Calculated properties

compound; space group; functional; elastic stiffness constant C33 [GPa]; elastic stiffness constant C44 [GPa]; elastic stiffness constant C66 [GPa]; lab value
perovskite samarium scandium oxide; -; DFT (PBEsol); 291; 84.4; 104; -
V2GeC; P63/mmc; revTPSS; 310; 169; 88.5; -
gadolinium ferrite perovskite; -; RPBE; 246; 70.0; 92.8; -
BaSO4; Pnma; revTPSS; 100; 3.5; 21.0; -
brownmillerite-type dicalcium ferrite; -; DFT (PBEsol); 199; 60.8; 57.9; -
spinel MnFe2O4; Fd-3m; r2SCANh; 237; 87.9; 87.9; -
1T-titanium(IV) selenide; -; r2SCAN+rVV10; 39.2; 13.7; 46.3; C33 = 39 GPa (trigonal, single crystal, inelastic neutron scattering), C44 = 14.3 GPa (trigonal, single crystal, inelastic neutron scattering), C66 = 39 GPa (trigonal, single crystal, inelastic neutron scattering)
cubic Laves phase lanthanum dialuminide; Fd-3m; DFT-LDA; 150; 41.9; 41.9; -
fcc strontium; -; r2SCAN meta-GGA; 14.5; 7.4; 7.4; C44 = 9.9 GPa (from measured phonon spectra)
orthorhombic Mg10Si3O14(OH)4; Pnn2; optB88-vdW; 272; 86.6; 85.8; -
B1 chromium mononitride; -; PBE0; 638; 179; 179; -
hcp Hf; P63/mmc; HSE06 hybrid DFT; 214; 74.4; 68.0; C33 = 197 GPa (hcp, single crystal), C44 = 55.7 GPa (hexagonal, single crystal, 293 K), C66 = 51.9 GPa (hexagonal, single crystal, 298 K)
TbN; Fm-3m; vdW-DF2; 289; 114; 114; -
C16 Zr2Ni; -; DFT (PBEsol); 175; 28.2; 9.9; C33 = 144.8 GPa (single crystal, 293 K), C44 = 23.99 GPa (single crystal, 293 K), C66 = 9.66 GPa (single crystal, 293 K)
chalcopyrite zinc germanium diarsenide; -; vdW-DF2; 73.2; 39.1; 38.0; -
Bi12SiO20; I23; optB86b-vdW; 129; 26.8; 26.8; C44 = 24.7 GPa (cubic, single crystal, 298 K)
ferrous orthosilicate olivine; -; r2SCAN meta-GGA; 266; 44.5; 26.9; -
monoclinic Cu2GeS3; Cc; HSE06 hybrid DFT; 135; 30.8; 38.8; -
L12 ScAl3; Pm-3m; DFT (PBEsol); 190; 76.4; 76.4; -
tetragonal CeCu2Si2; I4/mmm; revPBE+D3; 221; 109; 84.7; -
tetragonal ZrGeO4 (zirconium orthogermanate); I4_1/a; vdW-DF3-opt2; 312; 75.3; 96.1; -
rock-salt barium sulphide; -; B3LYP; 85.5; 20.3; 20.3; -
monoclinic CuMnO2; C2/m; PBE0; 387; 28.0; 48.7; -
beta-brass (CuZn); -; r2SCANh; 144; 101; 101; C44 = 82.4 GPa (298 K, adiabatic)